r²SCAN, at 300 K with vibrations gives ScAlO3 (Pbcn) a r2SCAN volume at 300 K including vibrational effects of 12.22 A^3/atom. When ScAlO3 (Pnma) is measured, the volume is 9.30 Å³/atom (293 K, diffraction).

r²SCAN, at 300 K with vibrations gives TbB3O6 (No. 72) a r2SCAN volume at 300 K including vibrational effects of 9.94 A^3/atom. Measurements on TbB3O6 (C2/c) find a volume of 9.72 Å³/atom (293 K, diffraction).

r²SCAN, at 300 K with vibrations gives MgNb2O4 (No. 58) a r2SCAN volume at 300 K including vibrational effects of 11.26 A^3/atom.

r²SCAN, at 300 K with vibrations gives Rb2Ba2Mg7Ga4F24 (No. 227) a r2SCAN volume at 300 K including vibrational effects of 14.02 A^3/atom.

r²SCAN, at 300 K with vibrations gives NaN3 (No. 58) a r2SCAN volume at 300 K including vibrational effects of 14.42 A^3/atom.

r²SCAN, at 300 K with vibrations predicts that Ca3V2O8 (No. 15) has a r2SCAN volume at 300 K including vibrational effects of 12.83 A^3/atom.

r²SCAN, at 300 K with vibrations gives bazirite (BaZrSi3O9) a r2SCAN volume at 300 K including vibrational effects of 14.43 A^3/atom.

r²SCAN, at 300 K with vibrations gives MgAl2S4 (No. 74) a r2SCAN volume at 300 K including vibrational effects of 23.38 A^3/atom. In the lab, MgAl2S4 (Pnma) shows a volume of 19.10 Å³/atom (diffraction).

r²SCAN, at 300 K with vibrations gives Zn6Mn5Ge3N14 (No. 143) a r2SCAN volume at 300 K including vibrational effects of 11.44 A^3/atom.

r²SCAN, at 300 K with vibrations predicts that ZnO has a r2SCAN volume at 300 K including vibrational effects of 11.91 A^3/atom. In experiments on ZnO (P63mc), the volume is 11.80 Å³/atom (diffraction).

r²SCAN, at 300 K with vibrations gives LiCa3Al6O12 (No. 35) a r2SCAN volume at 300 K including vibrational effects of 16.78 A^3/atom.

r²SCAN, at 300 K with vibrations predicts that Ba4Ta6O19 (No. 197) has a r2SCAN volume at 300 K including vibrational effects of 15.51 A^3/atom.

r²SCAN, at 300 K with vibrations predicts that Ca3(BO3)2 (No. 58) has a r2SCAN volume at 300 K including vibrational effects of 12.52 A^3/atom. As measured, Ca3(BO3)2 (R-3c) has a volume of 11.59 Å³/atom (diffraction).

r²SCAN, at 300 K with vibrations predicts that MnGeO4 (No. 65) has a r2SCAN volume at 300 K including vibrational effects of 9.36 A^3/atom.

r²SCAN+rVV10, at 300 K with vibrations gives NaC6 (No. 191) a r2SCAN volume at 300 K including vibrational effects of 10.49 A^3/atom.

r²SCAN, at 300 K with vibrations predicts that CrZrV2O6 (R3) has a r2SCAN volume at 300 K including vibrational effects of 10.80 A^3/atom.